[GGA-PBE] GeSi₂N₄ (Pm), Al on the Si site (Al_Si) (site 1 of 4), sublattice concentration 1/8 (remark: doubtful: it includes the strain energy of another functional's geometry): ΔE_sub = 1.18 eV
[r2SCAN+D3(BJ)-ATM] NbSe₂ (P6₃/mmc), sheet, 1 ML: electron work function = 5.71 eV; vs experiment: NbSe2 (P63/mmc): work function = 5.9 eV
[DFT-LDA] In₂Ga₂P₃As (Amm2): CBM effective mass = 0.05 mₑ
[r2SCAN meta-GGA] Y₂CH₂ (P3̄m1), B on the C site (B_C), sublattice concentration 1/6: DOS near EF (about ±0.4 eV) = 0.269 states/eV per atom
[LAK] B3NP2 (Imm2), neutral O interstitial, 30-atom cell, from the pure elements (remark: doubtful: it includes the strain energy of another functional's geometry): ΔEf = 0.92 eV
[GGA-PBE] TiBrCl (100) (P4/nmm), 9.2 Å thin film (remark: doubtful: the cells may differ in a second way, such as a distortion that only some of them made, so their differences needn't come from the stated change): EA = 3.36 eV
[GGA-PBE] Ga2AlB2P5 (R3m), (11-20) surface, 5.4 Å film (remark: doubtful: the cells may differ in a second way, such as a distortion that only some of them made, so their differences needn't come from the stated change): computed Eg = 0.00 eV
[r2SCAN meta-GGA] MoRuSi (110) (F4̄3m), 8.1 Å thin film: surface energy γ = 2.61 J/m^2
[PET-OMat-S (machine-learned potential)] BeZn2S2Te (Imm2): ΔHf = -0.66 eV per atom
[GGA-PBEsol] Pb₂SeTe (R3̄m): volume per atom = 30.8 Å^3/atom
[WC] Ta (Im-3m), (110) surface, 13.9 Å film: computed Eg = 0.00 eV; vs experiment: bulk Ta (Im-3m): band gap = 0 eV (a metal, no gap)
[GGA-PBE] Co (Fm-3m), (001) surface, 8.7 Å film: net spin moment = 1.69 μB/atom
[r2SCAN meta-GGA] Sn₂Ge₃Si₃ (Pm), neutral antisite Sn on the Si sublattice (Sn_Si) (next to 1 Ge and 3 Sn), supercell of 32 atoms: mean radial displacement of the defect's first coordination shell (positive outward) = 0.169 Å, maximum host-atom displacement = 0.171 Å
[PBE+D3(BJ)] BiVP2Br2 (Pm), neutral Bi-on-V antisite, 24-atom cell: mean radial displacement of the defect's first coordination shell (positive outward) = 0.512 Å, maximum host-atom displacement = 0.577 Å
[GGA-PBEsol] Al₂AsSb (P2), Ga on the Al site (Ga_Al) (site 2 of 2), sublattice concentration 1/12: ΔE_sub = 0.14 eV
[GGA-PBEsol] Rb₂KScH₆ (110) (Fm3̄m), 9.7 Å thin film: ionization energy = 4.69 eV
[GGA-PBEsol] Ba2ZrSnO6 (Fm-3m): computed widest band gap in the vicinity of the Fermi level = 4.132 eV, computed gap between the highest occupied and lowest unoccupied levels = 4.132 eV; vs experiment: BaZr0.5Sn0.5O3 (alloy, Pm-3m): band gap = 4.2 eV (UV-vis diffuse reflectance at room temperature)
[PET-OMat-S (machine-learned potential)] Fe (Fm3̄m): volume per atom = 10.3 Å^3/atom; vs experiment: volume = 11.58 Å³/atom (diffraction)
[HSEsol] cubic perovskite CsCdF₃, O on the F site (O_F), x_O = 8.33% (remark: doubtful): computed widest band gap in the vicinity of the Fermi level = 2.324 eV
[DFT-LDA] W₃VS₈ (P6̄m2), Bi on the W site (Bi_W) (site 2 of 2), x_Bi = 16.7%: DOS near EF (about ±0.4 eV) = 0.299 states/eV per atom, total magnetic moment per cell = 0.002 Bohr magnetons, maximum atom-resolved spin moment = 0.012 Bohr magnetons
[GGA-PBEsol] YGaO₃ (001) (C2/m), 18.1 Å thin film: surface energy γ = 1.56 J/m^2
[PET-OMAD-S (machine-learned potential)] α-Pt₂Si (100), 7.9 Å thin film (remark: doubtful): surface energy γ = 1.63 J/m^2
[revPBE+D3(BJ)] InGaSe₂ (P3̄m1), sheet, 2-layer stack: computed Eg = 1.22 eV
[PET-OMat-S (machine-learned potential)] LiPF₆ (R3̄), Ge on the P site (Ge_P), biaxially strained by +3% in the ordered crystal's own (0001) plane, 1 out of 4: ΔE_sub = 3.48 eV